DFT results

[LDA] monoclinic C6H6S6 in P2_1/c: hole eff. mass (directional harmonic avg.) = 3.547 m_0
[r2SCAN] tetragonal MnS in I-4m2: hole eff. mass (directional harmonic avg.) = 1.375 m_0, VRH shear modulus G = 19.01 GPa, VRH Young's modulus = 51.62 GPa, max. atomic spin moment m_s = 4.284 Bohr magnetons, Poisson's ratio ν_H in the Hill approximation = 0.358, polycrystalline longitudinal elastic wave velocity v_l = 5.034 km s⁻¹ [experiment: MnS (Fm-3m): ordered moment = 4.54 μB (powder, for Mn, 4.2 K, neutron diffraction)]
[PBEsol] trigonal Ga4AlBP6 in P3m1: hole eff. mass (directional harmonic avg.) = 0.244 m_0, VRH shear modulus G = 54.87 GPa, VRH Young's modulus = 137.3 GPa, C11 = 165.9 GPa, C12 = 55.12 GPa
[r2SCAN+SOC] monoclinic C10H10Cl2N2Pd in C2/m (remark: doubtful): hole eff. mass (directional harmonic avg.) = 5.313 m_0
[LDA] Xe in Im-3m (remark: doubtful): hole eff. mass (directional harmonic avg.) = 1.038 m_0
[r2SCAN+D3(BJ)] HfZr2PtSe8 in P2/m: hole eff. mass (directional harmonic avg.) = 0.320 m_0
[rVV10] triclinic C5H10N10O2 in P-1 (remark: doubtful: the cell isn't fully relaxed): hole eff. mass (directional harmonic avg.) = 4.620 m_0
[r2SCAN+rVV10] TiSn2SSe5 in P3m1: hole eff. mass (directional harmonic avg.) = 0.927 m_0
[r2SCAN] SrSn3Ti4O12 in Amm2, at 12 GPa: hole eff. mass (directional harmonic avg.) = 0.573 m_0
[mBEEF] tetragonal Al2Te3 in I4_1md: hole eff. mass (directional harmonic avg.) = 0.536 m_0
[vdW-DF] cinnabar (HgS), strained +1.5% in shear between [1-100] and [11-20]: hole eff. mass (directional harmonic avg.) = 1.166 m_0, E(ε) − E(0) = 0.299 meV/atom, τ = 0.257 GPa
[HSE06] trigonal RbAgSiCl6 in P312 (remark: doubtful): hole eff. mass (directional harmonic avg.) = 4.457 m_0
[HSE06+D3] triclinic C20H16Br2 in P-1 (remark: doubtful): hole eff. mass (directional harmonic avg.) = 6.335 m_0
[r2SCAN+rVV10] InGa4P2As3 in Imm2: hole eff. mass (directional harmonic avg.) = 0.155 m_0
[r2SCAN] monoclinic In3Ga4AlN8 in Pm: hole eff. mass (directional harmonic avg.) = 0.406 m_0, median ħω of optical transitions = 6.964 eV
[r2SCAN] bromellite (BeO): hole eff. mass (directional harmonic avg.) = 0.995 m_0